First-principles data

At the optPBE-vdW level, FePdNi4 (space group C2/m) shows a net spin moment of 0.91 μB per atom.

At the HSE06 level, a thin film exposing the (001) face of CrPd4 (thickness t ≈ 8 Å) (remark: not the ground state) shows a net spin moment of 0.73 μB per atom.

At the r²SCAN level, CrTi2Te4 (space group C2/m) shows a net spin moment of 0.60 μB per atom.

At the SOGGA11 level, SrNi3 (space group R-3m) shows a net spin moment of 0.19 μB per atom.

According to HISS, LiVTiSe4(010) surface (space group Cm) (6.9 Å thin film) has a net spin moment of 0.29 μB per atom.

At the PBEsol+SOC level, EuAg2Si2 (space group Fmmm) shows a net spin moment of 1.34 μB per atom.

According to PBEsol, Co4PdNi3 (space group C2/m) has a net spin moment of 1.11 μB per atom.

At the r²SCAN level, GdPdCd (space group P-62m) shows a net spin moment of 2.51 μB per atom. Experiment gives it a net moment of 2.43 μB/atom (give or take 0.1, in a field of 5 T, at 4.2 K, by magnetisation measurements).

At the OFR2 level, elpasolite Cs2NaUCl6 shows a net spin moment of 0.30 μB per atom.

According to HSE06, NbNiSi2 (space group P4/nmm) has a net spin moment of 0.18 μB per atom.

According to PBEsol, the (0001) surface of Co4Ni3 (space group P63/m) (5.9 Å film) has a net spin moment of 1.28 μB per atom.

According to r²SCAN, RbUAuTe3 (space group Cmcm) has a net spin moment of 0.33 μB per atom.

According to PBEsol, U2PtC2(110) surface (space group I4/mmm) (4.9 Å thin film) has a net spin moment of 0.73 μB per atom.

At the PBEsol level, Fe2Co4Ni3Pd (space group P1) shows a net spin moment of 1.39 μB per atom.

According to r²SCAN, Hf2ZrCo3(110) surface (space group P4/mmm) (4.4 Å thin film) has a net spin moment of 0.06 μB per atom.

According to LDA, CeAgAs2(100) surface (space group P4/nmm) (6.1 Å thin film) has a net spin moment of 0.10 μB per atom.

At the LDA level, FePt2 (space group I4/mmm) shows a net spin moment of 1.17 μB per atom.

According to AM05, B19 TiAu(100) surface (18.4 Å thin film) has a net spin moment of 0.39 μB per atom.

At the r2SCAN+D3(BJ) level, VPd2Zn(110) surface (space group P4/mmm) (7.7 Å thin film) shows a net spin moment of 0.52 μB per atom.

According to PBEsol, Rb2NiBr5(100) surface (space group I4mm) (11.1 Å thin film) has a net spin moment of 0.12 μB per atom.

According to HSE06, Ho2CF2 (space group P-3m1) has a net spin moment of 1.60 μB per atom.

At the LDA level, FeCo2Ni2(11-20) surface (space group R3m) (3.7 Å thin film) shows a net spin moment of 1.55 μB per atom.

At the PBEsol level, the (100) surface of FeIr2 (space group C2/m) (18.6 Å film) (remark: not the ground state) shows a net spin moment of 0.74 μB per atom.

At the HSE06 level, Na3LiMn2Br4Cl4 (space group Pm) shows a net spin moment of 0.71 μB per atom.